When Cd$_2$HgSTe$_2$ [Imm2] (+1.6% uniaxial deformation along [001]) is calculated with DFT (r2SCAN), the cell volume per atom is 32.0 A^3/atom.
We ran DFT (LDA) on 3R-niobium disulfide and found that its cell volume per atom is 18.1 A^3/atom.
When huntite-type HoFe₃B₄O₁₂ [R32] is calculated with PBE+U, the cell volume per atom is 10.2 A^3/atom.
When B2 RuZr [Pm$\bar{3}$m] is calculated with DFT (PBE), the cell volume per atom is 17.5 A^3/atom. As measured, RuZr (Pm-3m) has a volume of 17.21 Å³/atom (diffraction).
When lithium iron phosphate (LiFePO$_4$) [R$\bar{3}$] is calculated with PET-OMat-S (machine-learned potential) (remark: not the ground state), the cell volume per atom is 11.9 A^3/atom. As measured, LiFePO4 (Pnma) has a volume of 10.41 Å³/atom (293 K, diffraction).
We ran DFT (r2SCAN) on TaNO [C2/m] (-1.6% biaxial strain in the (001) plane) and found that its cell volume per atom is 13.2 A^3/atom. In the lab, unstrained TaNO (C2/m) shows a volume of 13.51 Å³/atom (diffraction).
We ran DFT (PBEsol) on Pb2ZrRuO6 [Fm-3m] and found that its cell volume per atom is 13.1 A^3/atom.
We ran DFT (PBEsol) on MgZn$_5$O$_6$ [P3m1] and found that its cell volume per atom is 11.9 A^3/atom.
We ran DFT (PBE) on TaNbC2 [P4/mmm] and found that its cell volume per atom is 11.2 A^3/atom.
When TiMoN [I$\bar{4}$m2] is calculated with DFT (r2SCAN), the cell volume per atom is 11.9 A^3/atom.
When Cu3Au-type MnNi$_3$ is calculated with DFT (PBEsol), the cell volume per atom is 10.8 A^3/atom. As measured, it has a volume of 11.60 Å³/atom (diffraction).
We ran DFT (PBEsol) on HfZrS$_4$ [I$\bar{4}$m2] and found that its cell volume per atom is 22.8 A^3/atom.